Task: estimate the DFT (r2SCAN) result for lithium cyanide (LiCN) (space group Pnma).
Answer: high-frequency dielectric constant 1.94, minimum optical phonon frequency at q = 0 56 cm^-1, highest optical phonon frequency for q → 0 including the nonanalytic term 2174 cm^-1 and average frequency of the IR-active modes 315 cm^-1

Q: What does r²SCAN+rVV10 give for KLiSe (space group P4/nmm) (remark: without LO-TO splitting)?
A: The maximum zone-center phonon frequency (no LO-TO splitting) is 377 cm^-1.

Task: estimate the DFT (r2SCAN) result for lithium azide (LiN3) (space group C2/m).
Answer: average volume per atom 10.7 Å3/atom

Q: What does a learned potential, quasi-harmonic to first order, on a structure that the potential relaxed and DFT didn't give for MgPd6BBi (space group F-43m)?
A: The average linear thermal expansion coefficient at room temperature (machine-learning potential) is 12.1 10⁻⁶/K, the linear thermal expansivity α averaged over 300–1000 K with a machine-learned force field is 12.7 10⁻⁶/K, the MLIP-predicted mode-averaged Gruneisen parameter at room temperature is 2.16, the constant-volume temperature derivative of pressure at room temperature from a machine-learned force field is 5.48 MPa/K, the linear thermal expansion coefficient along the a axis at room temperature from a machine-learning potential is 12.1 10⁻⁶/K and the linear thermal expansivity parallel to b at room temperature (machine-learned force field) is 12.1 10⁻⁶/K.

Q: What does DFT (r2SCAN) give for K2Ta2WO9 (space group Cm)?
A: The formation energy from the elements is -2.74 eV atom⁻¹.

Q: What does r²SCAN with independent particles and HSE06's gap give for B3AsSe3S3 (space group Pa-3) (gap: HSE06, wavelength: 589, thickness: 500)?
A: The variation of the optical absorption onset with polarisation is 0.00 eV, the α(589 nm) is 0.00 per μm, the photovoltaic efficiency limit for an absorber thickness of 500 nm is 1.8 %, the high-frequency dielectric constant ε_∞ in the independent-particle approximation is 4.59 and the Abbe number is 11.6.

Task: estimate the DFT (r2SCAN) result for L10 NiPd.
Answer: largest site-resolved magnetic moment 0.96 μB, magnetic polarization J 0.55 T, magnitude of the spin polarization at the Fermi level 80 % and min(E_non-FM) − E_FM 59 meV per magnetic atom

Q: What does hybrid DFT (HSE06) give for SrCuSeF (space group P4/nmm)?
A: The average volume per atom is 18.4 Å3/atom.
Measurements on it find a volume of 18.25 Å³/atom (diffraction).

Task: estimate the a learned potential, Reuss's bound at 300 K, on a structure that the potential relaxed and DFT didn't result for rhodium triarsenide (RhAs3) (space group Im-3).
Answer: Reuss bulk modulus at room temperature from a machine-learning interatomic potential 133.3 GPa
When RhAs3 (Im-3) is measured, the bulk modulus is 130 GPa (skutterudite).

Task: estimate the DFT (PBE) result for RhPt3Al3Ge (space group R3).
Answer: ρ 11.77 g/cc, E_compound − E_competing phases 65 meV/atom, cohesive energy E_c 5.39 eV atom⁻¹ and electronic density of states at the Fermi level N(E_F) 0.16 per eV per atom

Task: estimate the DFT (r2SCAN) result for Ac3Cu3Sb4 (space group I-43d) (remark: without LO-TO splitting).
Answer: maximum zone-center phonon frequency (no LO-TO splitting) 142 cm^-1

Task: estimate the DFT (PBEsol) result for yttrium metaborate (YB3O6) (space group C2).
Answer: high-frequency dielectric constant 2.78, minimum optical phonon frequency at q = 0 137 cm^-1 and highest optical phonon frequency for q → 0 including the nonanalytic term 1543 cm^-1

Task: estimate the DFT (r2SCAN) result for MnIrAl2 (space group I4/mmm).
Answer: largest site-resolved magnetic moment 3.33 μB, magnetic polarization J 0.00 T, magnitude of the spin polarization at the Fermi level 0.0 % and min(E_non-FM) − E_FM -215 meV per magnetic atom

Task: estimate the r²SCAN+rVV10 result for CZGS (Cu2ZnGeS4) (space group Pc).
Answer: calculated smallest valence-to-conduction band separation at the same k-point 1.14 eV
Experiment gives Cu2ZnGeS4 (Pmn21) a smallest direct gap of 2.38 eV (300 K, electrolyte electroreflectance).

Q: What does hybrid DFT (HSE06) give for RbKSe (space group Pnma)?
A: The calculated smallest valence-to-conduction band separation at the same k-point is 3.00 eV.

Q: What does r²SCAN+rVV10 give for TlAgSe (space group P4/nmm) (remark: without LO-TO splitting)?
A: The maximum zone-center phonon frequency (no LO-TO splitting) is 148 cm^-1.